Computed values

crystal & space group & functional & result & experimental value \\
\hline
rhombohedral carbon dioxide & R-3m, #166 & rev-vdW-DF2 & volume 14.9 Å³/atom & CO2 (Pa-3): volume 14.82 Å³/atom (150 K, diffraction) \\
cubic Pd6S8Te(210) surface & Fm-3m, #225 & r2SCAN+rVV10 & surface energy 0.69 J/m2 & - \\